First-principles data

- Pt9Pd2Au in P4/mmm, Zn substituting for Pt (site 3 of 4), 1 in 36: r2SCAN DOS within ~0.4 eV of E_F 1.299 states/eV per atom
- γ-titanium aluminide, Sb substituting for Ti, 1 in every 16 substituted: r2SCAN DOS within ~0.4 eV of E_F 0.731 states/eV per atom
- tetragonal Cu3AsS4: rev-vdW-DF2 DOS within ~0.4 eV of E_F 0.258 states/eV per atom
- Hf3Ge in P1, neutral Hf interstitial, 32-site supercell: r2SCAN DOS within ~0.4 eV of E_F 0.680 states/eV per atom
- LaIrSbO6 in P312, neutral O interstitial, 27-atom cell: r2SCAN+D3(BJ) DOS within ~0.4 eV of E_F 0.180 states/eV per atom, spin polarisation of the electronic states near the Fermi level -69.06 %, total magnetic moment per cell 3 Bohr magnetons, largest local spin magnetic moment μ_spin 0.539 Bohr magnetons
- YCoSi in P4/nmm, neutral Y vacancy defect, 24-site supercell: LDA DOS within ~0.4 eV of E_F 0.792 states/eV per atom
- RhCo5Ni2 in Pmmn, neutral Co-on-Ni antisite, 32-atom cell: mBEEF DOS within ~0.4 eV of E_F 0.753 states/eV per atom, spin polarisation of the electronic states near the Fermi level -63.91 %, total magnetic moment per cell 46.89 Bohr magnetons, largest local spin magnetic moment μ_spin 1.988 Bohr magnetons
- Ta5CdS12 in P-62m, near configuration: r2SCAN DOS within ~0.4 eV of E_F 0.504 states/eV per atom
- Ru2CuAl3 in P4/nmm, neutral interstitial B, 24-site supercell: HSE06 DOS within ~0.4 eV of E_F 0.263 states/eV per atom
- V2Sn2SSe7 in Cm, P substituting for Se (site 5 of 7), with 14.3% phosphorus: MS-PBEl DOS within ~0.4 eV of E_F 0.457 states/eV per atom, spin polarisation of the electronic states near the Fermi level 35.95 %, total magnetic moment per cell 2.563 Bohr magnetons, largest local spin magnetic moment μ_spin 1.719 Bohr magnetons
- Hf9Zr3N5F in P1, distant dopant pair: r2SCAN-L DOS within ~0.4 eV of E_F 0.558 states/eV per atom
- Fe4Co2PtNi in P4/mmm: r2SCAN DOS within ~0.4 eV of E_F 0.796 states/eV per atom, spin polarisation of the electronic states near the Fermi level -67.24 %, largest local spin magnetic moment μ_spin 2.918 Bohr magnetons
- hcp nickel: mBEEF DOS within ~0.4 eV of E_F 1.078 states/eV per atom, spin polarisation of the electronic states near the Fermi level -71.83 %, largest local spin magnetic moment μ_spin 0.722 Bohr magnetons [experimental value: Ni (Fm-3m): ordered moment 0.62 μB (for Ni, neutron scattering)]
- Y4Ag3Ga in R-3m, neutral Y vacancy defect (next to 7 Ag and 1 Ga), 32-site supercell: r2SCAN+D3(BJ) DOS within ~0.4 eV of E_F 0.686 states/eV per atom
- Ta6W5Ru in Immm, neutral H interstitial, 24-atom cell: PBEsol (remark: doubtful: it relaxed to a cell whose proportions differ from the given one's by over 8%) DOS within ~0.4 eV of E_F 0.486 states/eV per atom
- LaZnHfAs3 in P21/m, neutral Zn on the As site (next to 1 Hf, 2 La and 3 Zn), 24-site supercell: HSE06 DOS within ~0.4 eV of E_F 0.208 states/eV per atom